1. AlScN2 (C2/m), -1.5% biaxial strain in the (100) plane: DFT (PBEsol) average volume per atom 9.6 Å³/atom
2. tellurium trioxide (TeO3) (No. 182): HSE06 hybrid DFT theoretical bandgap 1.85 eV [lab value: TeO3 (VF3-type rhombohedral (phase I, beta-TeO3), R-3c): band gap 3.25 eV (powder)]
3. In3CuSc3Si2 (No. 189): DFT (PBEsol) K_0 91 GPa
4. In4GeS3 (No. 139), uniaxially strained by +2% along [100], zero transverse strain: DFT (PBEsol) frequency of the lowest Γ-point optical mode (negative values denote imaginary frequencies) 39.45 cm^-1
5. PdKNa2Cl5F (No. 8): r2SCAN meta-GGA (remark: without LO-TO splitting) top zone-centre optical mode 441 cm^-1
6. InTeS (No. 63), at 1.5 gigapascals: r2SCAN meta-GGA frequency of the lowest Γ-point optical mode (negative values denote imaginary frequencies) -64.50 cm^-1
7. orthorhombic tin monosulfide (No. 62), at 3 gigapascals: r2SCAN meta-GGA (remark: without LO-TO splitting) top zone-centre optical mode 297 cm^-1
8. Hg2Cd3S4Te (No. 44), (100) biaxial strain, ε = +3%: DFT (PBEsol) (remark: doubtful: it relaxed to a cell whose proportions differ from the given one's by over 8%) theoretical bandgap 0.00 eV
9. Ga7As5Sb2 (No. 119), cell parameters taken from Al7As5Sb2: CAM-B3LYP (remark: doubtful: the k-mesh, or the interpolation on it, may be too coarse) theoretical minimum direct band gap 4.538 eV
10. CuAuSr2 (No. 38): DFT-LDA theoretical bandgap 0.00 eV
11. GaInZnSe2STe (No. 1): DFT (PBEsol) conduction-band effective mass 0.14 mₑ
12. PtNi3Fe2 (No. 123): PBEsol+SOC average DOS within approximately ±0.2 eV of the Fermi level 1.030 states/eV per atom, largest local spin magnetic moment μ_spin 2.656 μ_B, maximum magnitude of the site-projected orbital moment 0.059 μ_B